DFT results

At the r²SCAN level, the (1 0 0) surface plane of MnP-type platinum monogermanide (space group Pnma, no. 62) (11.6 Å slab) (remark: doubtful: it includes the strain energy of another functional's geometry) shows a surface energy of 1.47 J/m².
According to GGA-PBE, a (0001) film of Mn3Ir (about 8 Å thick, with Al for the outermost Mn) has a work function of 4.62 eV.
At the DFT-LDA level, the (1 1 1) surface plane of cubic Mg$_3$Cd (space group Pm$\bar{3}$m, no. 221) (12.5 Å slab) (remark: doubtful) shows a density of states within about 0.2 eV of the Fermi level of 0.450 states/eV per atom.
According to PET-MAD-S 1.6 (machine-learned potential), orthorhombic TiNbGe$_4$ (space group F222, no. 22) has a formation energy of -0.37 eV per atom.
According to r²SCAN, a neutral W vacancy in TiW2B6 (space group R-3m) (36-atom cell) has a density of states within about 0.4 eV of the Fermi level of 0.330 states/eV per atom.
According to DFT-LDA, trigonal Au$_3$AgIn (space group P3m1, no. 156) has a density of states within about 0.2 eV of the Fermi level of 0.326 states/eV per atom.
According to GGA-PBEsol, trigonal SiGe$_3$O$_8$ (space group P3m1, no. 156) has a formation energy of -1.89 eV per atom.
At the GGA-PBEsol level, a neutral $\mathrm{C_{i}}$ center in elemental silicon-II (32-atom simulation cell, with respect to the elemental phases) shows a formation energy of 2.05 eV.
At the SevenNet-l3i5 (machine-learned potential) level, monoclinic InAlO$_3$ (space group Cm, no. 8) shows a volume of 11.6 Å³ per atom.
According to revPBE+D3, a sheet of Bi3SbTe6 (space group Pm) (2 layers) has an ionization energy of 4.59 eV.
At the r²SCAN level, rhombohedral BePbAs$_2$ (space group R3m, no. 160) shows a volume of 23.6 Å³ per atom.
At the PBE+D3 level, orthorhombic Bi$_4$O$_4$TeSe (space group Cmmm, no. 65) shows a volume of 20.0 Å³ per atom.
At the rev-vdW-DF2 level, trigonal NbMo$_3$C$_2$N$_2$ (space group P3m1, no. 156) (at a (0001) biaxial strain of +1.2%) shows a density of states within about 0.4 eV of the Fermi level of 0.310 states/eV per atom.
At the DFT-LDA level, P substituting for C in SiC (space group I-4m2) (under +1% of biaxial strain in the (001) plane, 1 in 16) (remark: doubtful) shows a net spin moment of the cell of 0.010 μB and a largest spin moment on one atom of 0.000 μB.
According to GGA-PBEsol, hexagonal close-packed yttrium has a density of states within about 0.4 eV of the Fermi level of 1.651 states/eV per atom, a Drude plasma energy (mean over directions) of 4.186 eV, a Drude plasma energy (in the basal plane) of 3.525 eV, a Drude plasma energy (along c) of 5.263 eV, a resistivity times mean free path, ρλ (mean over directions) of 9.774 10⁻¹⁶ Ω m² and a resistivity times mean free path, ρλ (in the basal plane) of 13.86 10⁻¹⁶ Ω m².
At the GGA-PBE level, a neutral $\mathrm{O_{i}}$ center in marcasite-type ruthenium diarsenide (periodic cell with 24 atoms) shows a calculated widest gap near the Fermi level of 0.308 eV and a calculated gap between filled and empty levels of 0.308 eV. When undoped RuAs2 (Pnnm) is measured, the band gap is 0.69 eV (powder, temperature-dependent resistivity).